- orthorhombic ordered In$_{0.5}$Ga$_{0.5}$As$_{0.5}$Sb$_{0.5}$ (Pmm2, #25), +1.6% biaxial strain in the (100) plane: DFT-PBEsol calculated band-gap energy 0.00 eV
- rhombohedral magnesium germanium nitride (MgGeN$_2$) (R3m, #160), -1.6% biaxial strain in the (0001) plane: DFT-r2SCAN V/N 11.6 A^3/atom
- TiWO5 (Pmn21), +2.4% biaxial strain in the (001) plane, other dimensions held: PET-OMAD-S (machine-learned potential) elastic strain energy 14.58 meV/atom, average in-plane stress (σ$_{xx}$ + σ$_{yy}$)/2 (tensile > 0) 6.842 GPa
- tetragonal Na$_4$MgTe$_2$Cl$_2$ (I4/mmm, #139), -2.25% uniaxial strain along [110]: DFT-PBE lowest optical phonon frequency at Γ (imaginary shown as negative) -45.77 1/cm
- monoclinic manganese(II) bromide (MnBr$_2$) (C2/m, #12): rev-vdW-DF2 lattice constant a 6.626 angstrom, unit-cell parameter b 3.822 angstrom, lattice parameter c 6.209 angstrom, density ρ 4.536 g/cm³, mean nearest-neighbor separation 2.673 angstrom, cell angle beta (conventional cell) 90.22 ° [expt.: MnBr2 (P-3m1): density = 4.4 g/cm³]
- orthorhombic ScPb$_2$NbO$_6$ (Amm2, #38), +2% biaxial strain in the (100) plane: HSEsol calculated lowest direct bandgap 3.773 eV [expt.: unstrained ScPb2NbO6 (alloy, Pm-3m): band gap = 3.2 eV (optical absorption edge)]
- orthorhombic ordered Si$_{0.5}$Sn$_{0.5}$ (Fmmm, #69): DFT-r2SCAN calculated band-gap energy 0.00 eV
- rhombohedral Sr$_3$CrFeO$_6$ (R-3c, #167): PBE+U formation enthalpy -2.62 eV/atom